Simulation summary

r2SCAN+D3(BJ) gives hexagonal GaTe (P6_3/mmc, hexagonal) (-1.2% [1-100] uniaxial strain) a ΔE vs. the undeformed cell of 1.036 meV atom⁻¹ and a uniaxial tensile stress (negative in compression) of -0.911 GPa.
MACE-MPA-0 (machine-learned potential) predicts that In3Ga2P2Sb3 (C2, monoclinic) has a Debye temperature ΘD from the average sound velocity of 231.5 K.
rev-vdW-DF2 gives HfZrTiTe6 (P3m1) an average volume per atom of 30 Å³/atom.
HSE06 predicts that HgBeZn2S2Se2 (P2, monoclinic) (under +4.5% shear between [001] and [010]) (remark: without LO-TO splitting) has a top zone-centre optical mode of 481 cm-1.
LDA gives HfNbPd (P4/nmm, tetragonal) a density of states N(E) averaged over approximately EF ± 0.4 eV of 0.770 states/eV per atom.
optB88-vdW gives NiAs-type AlAs (ε_biax = -1.2% in the (0001) plane) an average volume per atom of 19 Å³/atom. In experiments on unstrained AlAs (F-43m), the volume is 22.67 Å³/atom (diffraction).
N12 predicts that CuZn3 (I4/mmm) has an average volume per atom of 13 Å³/atom.
PBEsol predicts that Mg2Cd2ZnTe5 (R3m, rhombohedral) (under +2.25% shear between [0001] and [1-100]) has a lowest optical phonon frequency at Γ (imaginary shown as negative) of 19.68 cm-1.
rev-vdW-DF2 predicts that Lu3CuO6 (P-1, triclinic) (remark: doubtful: it includes the strain energy of another functional's geometry) has a ΔHf of -3.0 eV per atom.
r2SCAN predicts that alpha-SnS (under biaxial strain of +2% in the (100) plane, other dimensions fixed) has a mean nearest-neighbor separation of 2.630 Å, a shortest S–neighbor distance in the first coordination shell of 2.630 Å and a longest S bond length in the first coordination shell of 2.658 Å.
r2SCAN gives Cs3O4F (I4/mmm) an average volume per atom of 24 Å³/atom.
SCAN predicts that Sc2AuIn (P4/mmm, tetragonal) (at 1 GPa) has a density of states N(E) averaged over approximately EF ± 0.2 eV of 0.607 states/eV per atom.